Computed values

Task: estimate the PBE0@PBE result for trigonal Al2GaN3 (P3m1, #156) (-1% isotropic strain within the (0001) plane).
Answer: calculated smallest direct gap 4.786 eV
In experiments on Al2GaN3 (alloy, P63mc), the band gap is 4.87 eV (film, optical transmittance and reflectance).